First-principles data

rhombohedral MoS2, sheared by +3% between the [1-100] and [0001] axes by r2SCAN+D3(BJ) => computed minimum direct band gap 1.815 eV
Cd2ZnGe2O7 (space group P-421m) by hybrid DFT (HSE06) => computed minimum direct band gap 3.075 eV
P2TeSe8 (space group C2/m, #12), in the P2TeS8 lattice by HSE06+D3 => computed minimum direct band gap 1.240 eV
Kr (space group P6_3/mmc, #194), pressurized to 2 GPa by HSEsol => computed minimum direct band gap 8.666 eV, hole effective mass mh* harmonically averaged over directions 1.537 m_e [measured: Kr (solid, Fm-3m) at ambient pressure: band gap = 11.7 eV (20 K, optical absorption)]
SnSSe (space group Pm) by hybrid DFT (HSE06) => computed minimum direct band gap 1.454 eV
Cd6S2SeTe3 (space group Cm, #8), biaxially strained by +1% in the (001) plane by hybrid DFT (HSE06) => computed minimum direct band gap 1.281 eV
ordered MgS0.25Te0.75 (space group P3m1, #156) by CAM-B3LYP => computed minimum direct band gap 5.358 eV
ordered Ga0.5Al1.5BN3 (space group P3m1, #156), pressurized to 2.5 GPa by HSE06@PBE => computed minimum direct band gap 5.097 eV
Cd2ZnS3 (space group P3m1) by revPBE0 => computed minimum direct band gap 3.128 eV
ZrMo2O8 (space group P-3m1, #164) by GLLB-SC => computed minimum direct band gap 5.776 eV
Ca2HgO3 (space group P-3m1) by GW (G0W0 from r2SCAN) => computed minimum direct band gap 2.894 eV
ordered MoS0.25Se0.75Te (space group Cm, #8), sheared by +3.6% between the [010] and [100] axes by HSE06@PBE => computed minimum direct band gap 1.356 eV
C2ZnN2 (space group I-42d), at 8 GPa by HSE06+D3 => computed minimum direct band gap 6.561 eV
ordered Ba1.5Ca0.5HfO4 (space group P-3m1, #164), in the Ba3CaGe2O8 lattice by DFT (r2SCAN) => computed minimum direct band gap 4.594 eV
Li2BeSnSe4 (space group I-4) by DFT-PBEsol => computed minimum direct band gap 1.840 eV
BeMg3S2Se2 (space group R3m, #160), biaxially strained by -2.25% in the (10-10) plane by hybrid DFT (HSE06) => computed minimum direct band gap 3.522 eV, hole effective mass mh* harmonically averaged over directions 0.634 m_e, E_strain 3.173 meV per atom, mean in-plane stress (negative in compression) -0.601 GPa
Ba2HfO4 (space group I4/mmm, #139), biaxially strained by +1% in the (110) plane by HSE06@PBE => computed minimum direct band gap 5.151 eV
LaYSc2O6 (space group P4/mmm, #123) by hybrid DFT (HSE06) => computed minimum direct band gap 4.042 eV
PNO2Cl6 (space group C2/m, #12) by rev-vdW-DF2 (remark: doubtful) => computed minimum direct band gap 0.744 eV
ScAl3N4 (space group R3m) by AM05 => computed minimum direct band gap 3.210 eV
Ba2OSe (space group P4/nmm, #129) by LAK => computed minimum direct band gap 2.585 eV
ordered Rb2Zr0.5Ti0.5P2 (space group I222, #23) by hybrid DFT (HSE06) => computed minimum direct band gap 1.209 eV, G_Hill 9.48 GPa, Young's modulus (Voigt–Reuss–Hill average) 25.03 GPa, Poisson's ratio νH in the Hill approximation 0.320, polycrystalline longitudinal sound velocity 3.452 km/s, polycrystalline transverse sound velocity 1.776 km/s
ordered AlGeTe0.5Se0.5 (space group P2/m, #10), in the Al2Si2TeSe lattice by rev-vdW-DF2 => computed minimum direct band gap 0.775 eV
ZrSe2 (space group P4/nmm, #129) by hybrid DFT (HSE06) (remark: doubtful) => computed minimum direct band gap 1.322 eV [measured: ZrSe2 (P-3m1): smallest direct gap = 1.61 eV]
RbCdCl2Br (space group P4/mmm), on the lattice of CsCdCl2Br by hybrid DFT (HSE06) => computed minimum direct band gap 3.134 eV, G_Hill 12.68 GPa, Young's modulus (Voigt–Reuss–Hill average) 32.98 GPa, C11 49.63 GPa, C12 17.58 GPa, C13 16.15 GPa
KTlO (space group C2/m, #12), under uniaxial strain of -0.8% in the [100] direction by evGW@r2SCAN => computed minimum direct band gap 3.099 eV
PbCdSe2 (space group P3m1, #156) by GLLB-SC => computed minimum direct band gap 2.545 eV
2H-ZnS by TASK => computed minimum direct band gap 3.832 eV [measured: band gap = 3.91 eV (2H, 2 K, gap at Gamma)]
Ba2PbTe3 (space group P-3m1, #164), biaxially strained by +2% in the (0001) plane by PBE0-1/3 => computed minimum direct band gap 3.163 eV
C3H12InN (space group R3m, #160), pressurized to 3 GPa by DD-RSH-CAM => computed minimum direct band gap 8.059 eV
ScZn3AlO6 (space group R3m) by SCAN => computed minimum direct band gap 2.527 eV
C2H3AuClN (space group P21/m), at 0.5 GPa by r2SCAN0 => computed minimum direct band gap 5.527 eV